Calculated properties

At the DFT (LDA) level, AsSb₃Se₃Te₃ in Cm (remark: doubtful: it includes the strain energy of another functional's geometry) shows a ΔH_f of -0.1 eV/atom.

Experiment gives ZrGeTe4 (Cmc21) an optical gap of 0.5 eV (roughly, an indirect gap, at room temperature, from a Tauc plot, on bulk flakes). According to PBE+D3(BJ), ZrGeTe₄ in Cmc2₁ (+1.5% shear strain between [100] and [001]) (remark: doubtful: the gap is so narrow that the bands may be crossed or inverted) has a calculated band gap of 0.1 eV.

In experiments on unstrained KSnAs (P63mc), the optical gap is 0.65 eV (from a Tauc plot for an indirect gap, at an unstated temperature, by diffuse reflectance). At the DFT (LDA) level, KSnAs in P6₃/mmc (on the lattice of KZnAs) shows a calculated band gap of 0.0 eV.

At the LDA+U level, CdMnO₂ in C2/m shows a maximum site-projected spin moment of 4.452 μ_B.

According to DFT-PBE, NbMoGe₂Si₂ in Pm (+1.5% biaxial strain in the (001) plane, other dimensions held) has a DOS within ~0.4 eV of E_F of 0.360 states/eV per atom, an E_strain of 7.827 meV atom⁻¹ and an average of the two in-plane principal stresses (tension taken as positive) of 5.156 GPa.

Experiment gives unstrained Si3N4 (γ, spinel, Fd-3m) a band gap of 5.05 eV. At the HSE06@PBE level, β-Si₃N₄ (-2% biaxial strain in the (10-10) plane) shows a calculated smallest direct gap of 6.238 eV.

At the PET-OMat-S (machine-learned potential) level, KCu₂PBr in I4mm (at 2 GPa) shows a cell volume per atom of 21 Å³/atom.

According to PBE0, SnSi₂O₆ in C222 has a calculated band gap of 5.9 eV.

Experiment gives AlN (P63mc) a shear modulus of 127 GPa (typical polycrystalline ceramic, density 3.23 g/cm3), a Young's modulus of 320 GPa (295 K, ultrasonic pulse-echo overlap), a C11 of 411 GPa (wurtzite, single crystal, Brillouin scattering), a C12 of 140 GPa (wurtzite, 300 K) and a C13 of 99 GPa (wurtzite, 298 K). According to DFT-PBE, wurtzite AlN in P6₃mc has a polycrystalline shear modulus in the Voigt-Reuss-Hill approximation of 121.4 GPa, a Hill-averaged Young's modulus of 301.5 GPa, an elastic stiffness c11 of 375.5 GPa, an elastic stiffness c12 of 128.1 GPa and an elastic stiffness c13 of 97.89 GPa.

At the rVV10 level, GeGaSbTe₄ in R3m shows a cell volume per atom of 30 Å³/atom.

At the PBEsol+D3(BJ) level, a 2D form of BN shows a frequency of the lowest Γ-point optical mode (negative values denote imaginary frequencies) of 771.9 cm-1.

According to HSEsol, Hf₄Sn₂SiGeO₁₆ in P-4m2 (-3% uniaxial strain along [100]) (remark: doubtful: the cells may differ in a second way, such as a distortion that only some of them made, so their differences needn't come from the stated change) has a calculated smallest direct gap of 4.803 eV.